Calculated properties

Q: What does PBEsol give for tetragonal HZO [I4$_1$/a, tetragonal] (+1.2% uniaxial strain parallel to [001])?
A: The avg. transverse strain ε$_T$ is -0.127 %.

Q: What does LAK give for CoCuAl6 [P-6m2] (at 2.5 GPa)?
A: The V/N is 14.3 Å^3/atom.

Q: What does r2SCAN give for orthorhombic SnSi$_3$C$_2$Ge$_2$ [Pmm2, orthorhombic] ((001) plane strained biaxially by +1%)?
A: The maximum distance from Ge to its first-shell neighbors is 2.420 angstrom and the (001) out-of-plane strain is -0.736 %.

Q: What does r2SCAN+rVV10 give for rhombohedral rhenium hexachloride [R$\bar{3}$, rhombohedral] (-2% uniaxial strain parallel to [0001])?
A: The density of states within about 0.2 eV of the Fermi energy is 0.493 states/eV per atom, the spin polarization near E$_F$ is 99.90 %, the maximum site-projected spin moment is 0.930 μB, the E$_{strain}$ is 1.473 meV atom⁻¹ and the axial stress under uniaxial loading (tensile positive) is -0.868 GPa.

Q: What does HSE06@PBE give for In3Al2GaP3As3 [Cm] (-1% uniaxial strain along [001])?
A: The theoretical band-gap energy is 1.80 eV.

Q: What does PBE give for hexagonal FeBC [P6$_3$mc, hexagonal] ((11$\bar{2}$0) plane strained biaxially by +1%)?
A: The lattice parameter a is 2.741 angstrom, the unit cell dimension c is 7.561 angstrom, the ρ$_{calc}$ is 5.345 g/cm3, the average distance from each atom to its closest neighbor is 1.750 angstrom, the minimum first-shell distance around Fe is 2.032 angstrom and the maximum distance from Fe to its first-shell neighbors is 2.375 angstrom.

Q: What does r2SCAN give for orthorhombic Al$_2$GaInP$_3$As [Amm2, orthorhombic] (ordered, space group Amm2, 50% unlike pairs) (remark: doubtful: it includes the strain energy of another functional's geometry)?
A: The E$_{form}$ is -0.55 eV atom⁻¹.

Task: estimate the r2SCAN result for trigonal Al$_6$PAs$_5$ [P3m1, trigonal].
Answer: hole effective mass m$_h$* harmonically averaged over directions 0.295 m_e

Q: What does PBE+D3 give for Ca5OS4 [I4/mmm]?
A: The V/N is 21.4 Å^3/atom.

Q: What does PBE give for Zn2SSe [P3m1] (+2% biaxial strain in the (0001) plane, other dimensions held)?
A: The average distance from each atom to its closest neighbor is 2.416 angstrom, the minimum first-shell distance around Zn is 2.377 angstrom and the maximum distance from Zn to its first-shell neighbors is 2.505 angstrom.

Q: What does PBEsol give for InGa4AlN6 [P3m1]?
A: The average electron effective mass is 0.16 m_e.

Q: What does PBEsol give for orthorhombic Ti$_3$CaBa$_2$O$_9$ [Amm2, orthorhombic] (biaxially strained by +1.5% in the (001) plane, cell otherwise fixed)?
A: The theoretical band-gap energy is 2.26 eV.

Q: What does PBE give for scheelite-type silver pertechnetate (under uniaxial strain of +3% in the [001] direction, other dimensions fixed)?
A: The E$_{strain}$ is 1.769 meV atom⁻¹ and the axial stress under uniaxial loading (tensile positive) is 1.205 GPa.

Task: estimate the PBE result for trigonal Zr$_2$Hf$_2$S$_3$Se$_5$ [P3m1, trigonal] ((0001) plane strained biaxially by +3%).
Answer: hole effective mass m$_h$* harmonically averaged over directions 0.529 m_e

Task: estimate the SCAN result for Cd2PbP2 [P-4m2] (on the lattice of Mg2PbP2).
Answer: density of states within about 0.2 eV of the Fermi energy 0.419 states/eV per atom

Q: What does PBEsol give for Zr4C3N [R-3m] (-1.5% biaxial strain in the (0001) plane)?
A: The V/N is 12.2 Å^3/atom.

Task: estimate the HSE06@PBE result for orthorhombic LiNaB$_2$H$_8$ [Amm2, orthorhombic].
Answer: theoretical band-gap energy 7.78 eV

Q: What does PBE give for a sheet of VMoSe4?
A: The density of states within about 0.2 eV of the Fermi energy is 0.430 states/eV per atom, the spin polarization near E$_F$ is -26.85 % and the maximum site-projected spin moment is 0.673 μB.

Q: What does PBEsol+D3(BJ) give for an atomically thin sheet of BiSbS$_3$ (isotropic in-plane strain of +6%) (remark: doubtful)?
A: The IP is 6.22 eV.

Q: What does PBE give for tetragonal CdLi$_2$SiS$_4$ [I$\bar{4}$, tetragonal]?
A: The E$_{form}$ is -0.98 eV atom⁻¹.

Q: What does PBEsol give for an atomically thin sheet of BiSbSe$_2$Te (isotropic in-plane strain of +1%) (remark: without LO-TO splitting)?
A: The highest Γ-point phonon frequency is 183 cm^-1.

Q: What does optB88-vdW give for A15 Nb3Pt [Pm-3n] (+1% biaxial strain in the (001) plane)?
A: The density of states within about 0.2 eV of the Fermi energy is 1.270 states/eV per atom.

In the lab, ZnCuAs (F-43m) shows a = 5.87 Å (C1).
Q: What does PBEsol give for cubic ZnCuAs [F$\bar{4}$3m, cubic]?
A: The lattice parameter a is 5.814 angstrom, the ρ$_{calc}$ is 6.888 g/cm3, the average distance from each atom to its closest neighbor is 2.518 angstrom, the minimum first-shell distance around As is 2.518 angstrom and the maximum distance from As to its first-shell neighbors is 2.518 angstrom.

Q: What does Stillinger-Weber (force field) give for trigonal HgCdTe$_2$ [P3m1, trigonal]?
A: The bulk elastic modulus is 42 GPa.

Task: estimate the PBE result for a sheet of VTe2 (+2.25% uniaxial strain in its plane, at right angles to a shortest lattice vector).
Answer: theoretical band-gap energy 0.00 eV

Q: What does PBEsol give for rhombohedral AlScLu$_2$O$_6$ [R$\bar{3}$, rhombohedral] (shear strain of +1.5% between the [1$\bar{1}$00] and [0001] directions)?
A: The average distance from each atom to its closest neighbor is 1.978 angstrom, the minimum first-shell distance around O is 1.898 angstrom and the maximum distance from O to its first-shell neighbors is 2.399 angstrom.

As measured, RbCl (Fm-3m) has a highest zone-centre phonon of 118 cm⁻¹ (film, far-infrared transmission).
Q: What does PBEsol give for B2 rubidium chloride ((110) plane strained biaxially by -2.4%) (remark: without LO-TO splitting)?
A: The highest Γ-point phonon frequency is 127 cm^-1.

Task: estimate the LDA result for tetragonal ZnCdSe$_2$ [P$\bar{4}$m2, tetragonal].
Answer: relative energy vs. the R3m polymorph -12.14 meV atom⁻¹

Q: What does PET-OMAD-S+D3(BJ) (machine-learned potential) give for monoclinic Ga$_3$Tl$_3$Se$_5$Te [Cm, monoclinic]?
A: The frequency of the lowest Γ-point optical mode (negative values denote imaginary frequencies) is 29.19 cm^-1.

Task: estimate the mBJ result for In3Al3Sb3PAs2 [Cm] (at 1 GPa).
Answer: theoretical band-gap energy 0.68 eV

In experiments on Rh (Fm-3m), the bulk modulus is 270.4 GPa (298 K, isothermal).
Task: estimate the PBEsol result for cubic rhodium [Fm$\bar{3}$m, cubic] (remark: doubtful).
Answer: bulk elastic modulus 298 GPa

Task: estimate the GFN1-xTB (tight binding) result for trigonal GeSi$_3$ [P3m1, trigonal] ((0001) plane strained biaxially by -1.2%).
Answer: hole effective mass m$_h$* harmonically averaged over directions 0.325 m_e, E$_{strain}$ 3.733 meV atom⁻¹ and mean in-plane normal stress in the tension-positive convention -2.238 GPa